At the HSE06+D3(BJ) level, HfZr2S2Te4 (Cm) (+1.2% biaxial strain in the (001) plane) shows a calculated smallest direct gap of 0.579 eV. According to HSE06, monoclinic silver sulphite (No. 14) has a calculated smallest direct gap of 3.578 eV. Measurements on it find an optical gap of 3.31 eV (powder, UV-vis diffuse reflectance). At the RS-DDH level, alpha-strontium monoaluminate ((100) in-plane biaxial strain of -1.5%) shows a calculated smallest direct gap of 7.640 eV. In experiments on unstrained SrAl2O4 (P21), the band gap is 6.5 eV. At the HSE06 level, tetragonal CsSn2Br5 (No. 140) (uniaxially strained by -3% along [110]) shows a calculated smallest direct gap of 3.350 eV. As measured, unstrained CsSn2Br5 (I4/mcm) has a band gap of 3.3 eV (powder, diffuse reflectance). At the LDA (VWN) level, tetragonal carbon ditelluride (No. 136) shows a calculated smallest direct gap of 1.680 eV. At the LDA level, Sc5AlB2N8 (P3m1) (at 3 GPa) shows a calculated smallest direct gap of 2.384 eV. At the DD-r2SCANH level, orthorhombic CIN (No. 59) (external pressure of 1.5 GPa) shows a calculated smallest direct gap of 6.337 eV. According to HSE06, RbNaAg2Se2 (C2/m) has a calculated smallest direct gap of 3.122 eV and a hole mass (harmonic mean over directions) of 1.314 m_e. According to HSE06, cubic LiTiPtGa (No. 216) (keeping the LiZrPtGa lattice) has a calculated smallest direct gap of 1.986 eV, a hole mass (harmonic mean over directions) of 0.893 m_e and a median energy of the optical transitions of 3.141 eV. According to revTPSS, orthorhombic Sb2S2Se (No. 71) (remark: doubtful: the gap is so narrow that the bands may be crossed or inverted) has a calculated smallest direct gap of 0.033 eV. Experimentally, Sb2S2Se (alloy, Pnma) has a band gap of 1.42 eV (film, optical transmission). According to HSE06@PBE, cubic Rb2AgLaCl6 (No. 225) (keeping the Cs2AgLaCl6 lattice) has a calculated smallest direct gap of 5.576 eV. According to HISS+SOC, orthorhombic ordered PbSnSe1.5Te0.5 (No. 38) has a calculated smallest direct gap of 0.660 eV. At the BLYP level, tetragonal ordered Sn0.25Ge0.75S0.25Se0.75 (No. 107) shows a calculated smallest direct gap of 0.730 eV. According to HSE06, monoclinic CsH3Cu2S2O10 (No. 12) (remark: doubtful: the k-points may have missed a band edge, or a crossing of bands) has a calculated smallest direct gap of 0.178 eV. According to HSE06+D3, trigonal HfSn2SSe5 (No. 156) (uniaxially strained by +0.75% along [1-100]) has a calculated smallest direct gap of 1.735 eV, a hole mass (harmonic mean over directions) of 0.501 m_e, an energy relative to the unstrained cell of 0.476 meV/atom and a uniaxial stress, positive in tension of 0.815 GPa. According to PBEsol, orthorhombic Ag2AsOF5 (No. 44) (+2% equibiaxial strain in (001), other strain components zero) has a calculated smallest direct gap of 1.232 eV.